Simulation summary

| compound | symmetry | case | theory | result | experiment |
|---|---|---|---|---|---|
| CaHf15O31 | P1 | - | r²SCAN | volume 11.5 Å³ per atom | - |
| PtZn2Ga | P63/mmc, No. 194 | neutral vacancy on the zinc sublattice | r²SCAN | change of the net moment by a vacancy 0.00 μB | - |
| CdGaPS (11-20) surface | R3m, No. 160 | - | HSE06, as a correction to r2SCAN+rVV10 | ionisation energy by HSE06 6.02 eV; electron affinity by HSE06 at the most stable face 3.69 eV | - |
| Sc6WO12 | R-3, No. 148 | bromine at the oxygen position | the study of a defect in HSE06 (with r2SCAN's lattice and size correction) | defect's donor level by HSE06, below the conduction-band bottom 0.94 eV; defect's deepest level by HSE06, from the nearer band edge 0.94 eV | - |
| HfNb2Re (331) surface | Fm-3m, No. 225 | - | r²SCAN | surface energy 2.47 J/m² | - |
| Ag8In8Te7Se8Br | C2 | - | HSEsol | calculated band gap 0.00 eV | - |
| FeTi7F24 | P-1, No. 2 | - | r2SCAN+U | volume 14.0 Å³ per atom | - |
| Sb2Te3 | P-3m1 | - | r2SCAN+D4 | volume 33.6 Å³ per atom | Sb2Te3 (R-3m): volume = 31.24 Å³/atom (diffraction) |
| Ba2PbUO6 | Fm-3m, No. 225 | - | HSE | complexity factor of the holes in HSE06 4.1; hole mass in HSE06, in the lightest direction 2.45 mₑ; hole mass in HSE06, in the heaviest direction 2.45 mₑ; least vertical distance from the holes' band to the next, near its edge, in HSE06 1.53 eV; assured complexity factor of the holes in HSE06 4.1; assured density-of-states mass of the holes in HSE06 5.62 mₑ | - |
| Sr4SnAs4 | P-43n | (110) surface | r2SCAN+rVV10 | ionization potential 3.23 eV | - |
| Sr3CoSn5 | Cmcm, No. 63 | no spin | r²SCAN | formation energy -0.37 eV per atom | - |
| HgCd3 | P63/mmc, No. 194 | - | r²SCAN | net magnetic moment 0.00 μB per atom | - |